Calculated properties

## rocksalt lead telluride (space group Fm-3m, no. 225), (001)-oriented surface, 16.4 Å film
r2SCAN+rVV10 results
electron affinity: 3.68 eV
experiment: PbTe (Fm-3m): electron affinity 4.6 eV

## indium phosphide, film with its surfaces parallel to the (110) planes, about 8 Å thick, with N for the outermost P
PBE+D4 results
electron affinity: 4.57 eV

## CaZn2P2 (space group P-3m1, no. 164), (11-20)-oriented surface, 8.0 Å film
HSE results
electron affinity: 2.55 eV

## germanium telluride, atomically thin sheet
SCAN results
electron affinity: 3.50 eV

## InAlO3 (space group Cc, no. 9), (010)-oriented surface, 6.1 Å film
PBE+D3 results
electron affinity: 4.35 eV

## wurtzite boron phosphide (space group P63mc, no. 186), (10-10)-oriented surface, 13.8 Å film
HSE06@PBE results
electron affinity: 4.09 eV

## sodium iodide (space group Fm-3m, no. 225), (110)-oriented surface, 6.8 Å film
vdW-DF-cx results
electron affinity: 2.62 eV
experiment: NaI (Fm-3m): electron affinity 1.5 eV

## CdMgS2 (space group P3m1), (11-20) surface, 8.2 Å film
GGA-PBEsol results
electron affinity: 3.88 eV

## marcasite-type RuAs2 (space group Pnnm), (010) surface, 15.4 Å film
GGA-PBEsol results
electron affinity: 4.84 eV

## Ge2Si (space group Pmn21, no. 31), (100)-oriented surface, 7.8 Å film, hydrogen-capped
LDA results
electron affinity: 3.53 eV

## CaZn2AsSb (space group P3m1, no. 156), (11-20)-oriented surface, 4.3 Å film
GGA-PBEsol results
electron affinity: 3.13 eV

## SnGe (space group P3m1, no. 156), (11-20)-oriented surface, 4.3 Å film, hydrogen-capped
GGA-PBEsol results
electron affinity: 3.46 eV

## tungsten disulfide (space group P63/mmc, no. 194), atomically thin sheet, 2 layers
PBE+D3(BJ) results
electron affinity: 3.88 eV
experiment: WS2 (R3m): electron affinity 3.62 eV (film, 1 layer, inverse photoemission with UPS)

## aluminium oxychloride (space group Pmmn, no. 59), atomically thin sheet, 1 layer
PBE+D3 results
electron affinity: 2.00 eV

## C (space group Fd-3m), (110) surface, 15.1 Å film, hydrogen-capped
GGA-PBE results
electron affinity: 0.99 eV

## Sn3GeS2Se6, atomically thin sheet
GGA-PBEsol results
remark: doubtful
electron affinity: 5.43 eV